A (110)-oriented surface of β-Co (6.1 Å film) was studied in PBEsol, where its magnetic moment equals 1.71 μ_B/atom.
Within PBEsol, a (100)-oriented surface of Ca4AsSbO (I4mm) (6.8 Å film) is found to have a surface energy γ of 0.95 J m-2.
Within vdW-DF2, P substituting for S (next to 1 Cd and 3 Mg) in MgCdS2 (P3m1) (1 in 18) is found to have a net spin magnetic moment per cell of 1 Bohr magnetons and a maximum site-projected spin moment of 0.591 Bohr magnetons.
A thin (110)-oriented layer of In (about 15 Å thick, with Sb for the outermost In) was studied in LDA, where its density of states N(E) averaged over approximately EF ± 0.2 eV equals 0.583 states/eV per atom.
Li2CdSn (Fm-3m) was studied in LDA (remark: doubtful), where its density of states N(E) averaged over approximately EF ± 0.4 eV equals 0.243 states/eV per atom.
Within MACE-MPA-0 (machine-learned potential), Bi6Sb2AsPO8Cl2 (P1) is found to have a formation energy of -1.05 eV/atom.
Within GFN1-xTB (tight binding), Ge2CSi5 (Pm) is found to have an atomic volume of 19.5 Å³ per atom.
Within PBE, scandium-site zirconium (site 1 of 2) in Sc2CaSnO6 (R3) (1 in 8) is found to have a computed width of the largest electronic gap close to EF of 3.021 eV and a computed energy of the lowest unoccupied state relative to the highest occupied state of 0.000 eV.
Ti substituting for Ta in Ta2VC3 (C2/m) (1 in 10) was studied in LDA, where its density of states N(E) averaged over approximately EF ± 0.4 eV equals 0.415 states/eV per atom.
SnGe3Te4 (Cm) was studied in BLYP, where its computed energy of the lowest unoccupied state relative to the highest occupied state equals 0.185 eV.
A neutral bismuth-on-tellurium antisite defect (3-fold site) in GeBi2Te4 (R-3m) (28-atom cell) was studied in rVV10, where its average outward displacement of the defect's nearest neighbors equals -0.107 Å and its maximum host-atom displacement equals 0.127 Å.
Within PET-OMat-S (machine-learned potential), a (100)-oriented surface of Mo2CoS4 (C2/m) (11.0 Å film) is found to have a surface energy γ of 2.31 J m-2.
ZrTi3Si4 (Pm) (under -2.4% of biaxial strain in the (100) plane (on the ordered crystal's own axes)) was studied in PBE, where its a-axis length equals 5.168 Å, its unit cell dimension b equals 3.599 Å and its cell parameter along the c axis equals 6.514 Å.
Within PBEsol, a (11-20)-oriented surface of SrInAl2Sb (P3m1) (4.5 Å film) is found to have a surface energy γ of 0.55 J m-2.
CoZnOS (P3m1) was studied in PBEsol, where its density of states N(E) averaged over approximately EF ± 0.2 eV equals 0.708 states/eV per atom, its Fermi velocity averaged over the Fermi surface equals 1.335 10⁵ m/s, its spin polarization P close to the Fermi level equals -91.98 % and its maximum site-projected spin moment equals 2.322 Bohr magnetons.
Within RPBE, the (100) surface of KCdSb (P4/nmm) (4.8 Å film) is found to have an ionization potential (IP) of 2.69 eV.
Cd2SSe (P4/mmm) was studied in PBEsol, where its a-axis length equals 3.906 Å and its cell parameter along the c axis equals 5.527 Å.
Measurements on Cu3BiSe2O8Cl (Pmmn) find a = 6.354, b = 9.63, c = 7.22 Å (diffraction, on the paper's own axes). Cu3BiSe2O8Cl (Pmmn) was studied in PBE+D3(BJ), where its a-axis length equals 6.373 Å, its unit cell dimension b equals 9.712 Å and its cell parameter along the c axis equals 7.214 Å.
Within PBE+D3(BJ), a neutral W vacancy (site 2 of 2) in W3MoSe8 (P-6m2) (36-atom cell) (remark: doubtful) is found to have a net spin magnetic moment per cell of 0.442 Bohr magnetons and a maximum site-projected spin moment of 0.039 Bohr magnetons.
Measurements on ZrO2 (phase not stated) find an electron affinity of 2.07 eV. A (100)-oriented surface of polar orthorhombic ZrO2 (5.3 Å film) was studied in PBEsol, where its electron affinity χ equals 3.58 eV.
The (11-20) surface of ScGaMgO4 (R3m) (8.3 Å film) was studied in revTPSS, where its electron affinity χ equals 2.58 eV.
Within PBE+D3(BJ), a neutral potassium interstitial in KNaSb2O6 (R3) (30-atom cell, from the pure elements) (remark: doubtful: it includes the strain energy of another functional's geometry) is found to have an E_form of -0.92 eV.
A (10-10) film of Pd (about 14 Å thick) was studied in PW91, where its density of states N(E) averaged over approximately EF ± 0.2 eV equals 2.135 states/eV per atom.
Fe2SeTe (P4mm) was studied in rev-vdW-DF2, where its magnetic moment equals 0.87 μ_B/atom.
CoNiSi4 (P4/nmm) was studied in PET-OMat-S (machine-learned potential), where its atomic volume equals 13.0 Å³ per atom.
A (010)-oriented surface of HfWO4 (Cmmm) (3.5 Å film) was studied in LDA (remark: doubtful: it includes the strain energy of another functional's geometry), where its surface energy γ equals 1.49 J m-2.
Within LDA, a neutral titanium-on-magnesium antisite defect in a sheet of MgTiO3 (30-atom cell, from the pure elements) (remark: doubtful: it includes the strain energy of another functional's geometry) is found to have an E_form of 0.99 eV.
Within PBEsol, Hf2Nb3WN6 (P3m1) is found to have a density of states N(E) averaged over approximately EF ± 0.4 eV of 0.318 states/eV per atom.
Within PBE, a (110)-oriented surface of SnSiO4 (C222_1) (15.8 Å film) is found to have an average nearest-neighbour interatomic distance of 1.696 Å, a z_max − z_min of the slab's atomic positions of 13.53 Å and a shortest nearest-neighbor distance of 1.610 Å.
A (110)-oriented surface of zinc-blende AlP (F-43m) (3.9 Å film) was studied in PBEsol, where its ionization potential (IP) equals 6.05 eV.
Within HSEsol, a neutral O vacancy (3-fold site) in HfZr2TiO8 (I-4) (24-atom cell) is found to have a computed width of the largest electronic gap close to EF of 2.993 eV and a computed energy of the lowest unoccupied state relative to the highest occupied state of 1.438 eV.
Mg6P3As (R-3m) was studied in PET-OMat-S (machine-learned potential), where its formation energy equals -0.48 eV/atom.